CdI2-type MgBr2 ((0001) in-plane biaxial strain of -0.5%) was studied in PBE+D3(BJ), where its static εr equals 6.2.

Within GGA-PBE, triclinic TaVNb2O10 in P1 ((010) in-plane biaxial strain of -4.5%) is found to have a volume per atom of 13.2 Å³/atom.

Within GGA-PBEsol, BaSrTi2O6 in P4/mmm is found to have a me* of 0.56 m_e.

Within GGA-PBEsol, Fe2PtNi in Pmm2 is found to have a volume per atom of 12.2 Å³/atom.

Hg3S2Te in P3m1 was studied in SevenNet-0 (machine-learned potential), where its volume per atom equals 30.2 Å³/atom.

Within GGA-PBEsol, tetragonal Cs2NiO2 in I4/mmm ((001) in-plane biaxial strain of -1.6%) (remark: doubtful) is found to have an orientationally averaged effective hole mass (harmonic average) of 2.561 m_e.

Within PET-OMAD-S (machine-learned potential), body-centered tetragonal In (under 4 GPa) is found to have a volume per atom of 23.6 Å³/atom. Experiment gives In (I4/mmm) at ambient pressure a volume of 26.02 Å³/atom (diffraction).

Cu2CdSnO4 in P-3m1 was studied in SevenNet-l3i5 (machine-learned potential), where its bulk modulus B equals 94 GPa.

monoclinic HgZnGaBi2 in P2/m was studied in GGA-PBE, where its volume per atom equals 29.0 Å³/atom.

Within GGA-PBE, tetragonal Ti2SiN4 in I-42d is found to have a formation enthalpy of -1.15 eV atom⁻¹.

Within GGA-PBEsol, monoclinic AlSbP2Br2 in P2/m (under 2 GPa) is found to have a longest P–neighbour distance in the first coordination sphere of 2.115 Å and a ΔV/V of -4.452 %.

monoclinic Mn2PI in Cm (under uniaxial strain of -3% in the [100] direction) was studied in r²SCAN (remark: doubtful), where its me* equals 0.68 m_e.

Bi3AlO6 in R3 was studied in GGA-PBE, where its me* equals 1.31 m_e.

SnPb8Si in Cm was studied in GGA-PBEsol (remark: without LO-TO splitting), where its top zone-centre optical mode equals 263 1/cm.

Within GGA-PBE, orthorhombic HfZrS4 in Pmmn is found to have a formation enthalpy of -1.32 eV atom⁻¹.

Within GFN1-xTB (tight binding), HfV4C3 in P63/mmc (-1% uniaxial strain along [0001]) (remark: doubtful: it relaxed to a cell whose proportions differ from the given one's by over 8%) is found to have an E(ε) − E(0) of 0.544 meV atom⁻¹ and a uniaxial normal stress (compression negative) of -2.038 GPa.